Calculated properties

Cu2O (Pn-3m), -1% biaxial strain in the (001) plane
functional: LDA (VWN)
hole effective mass m_h* harmonically averaged over directions: 0.359 m₀
lab value: unstrained Cu2O (cuprite, Pn-3m): hole mass 0.58 m_e

CoB (Pnma)
functional: DFT (PBEsol)
bulk modulus K: 332 GPa

half-Heusler LiAlSi, under biaxial strain of +2% in the (110) plane, other dimensions fixed
functional: DFT (LDA)
lowest ω_opt(Γ) (< 0 if imaginary): 343.3 cm^-1

trigonal Cu1 Sn2 (P-3m1)
functional: DFT (r2SCAN)
ΔE_f: 0.19 eV per atom

monoclinic Al1 Cu1 (P2/m), fixed AgAl cell
functional: DFT (LDA)
DOS within ~0.2 eV of E_F: 0.394 states/eV per atom

trigonal C1 Hf2 N2 Nb1 (P-3m1)
functional: DFT (r2SCAN)
remark: without LO-TO splitting
ω_max(Γ): 648 cm^-1

cubic ordered Cs0.25K0.75I (Pm-3m)
functional: DFT (PBEsol)
ΔE_f: -1.62 eV per atom

NbRu2Al (Fm-3m), at 12 GPa
functional: DFT (PBEsol)
polycrystalline Poisson's ratio ν (Hill average): 0.297
longitudinal wave velocity of the polycrystalline aggregate: 7.108 km s⁻¹
v_t (polycrystal): 3.822 km s⁻¹
Θ_D (elastic): 530.4 K

Mo, (001) biaxial strain, ε = -1.6%
functional: DFT (PBEsol)
bulk resistivity at room temperature: 5.0 μΩ·cm
lab value: unstrained Mo (Im-3m): resistivity 5.3 μΩ cm (295 K, bulk pure metal)

orthorhombic B2 Co1 W2 (Immm)
functional: DFT (PBEsol)
ΔE_f: -0.53 eV per atom

WMo3 (P4/mmm)
functional: DFT (LDA)
computed band-gap energy: 0.00 eV

trigonal Ga1 H1 Pb1 Sn1 (P3m1)
functional: DFT (r2SCAN)
remark: doubtful
DOS within ~0.2 eV of E_F: 0.176 states/eV per atom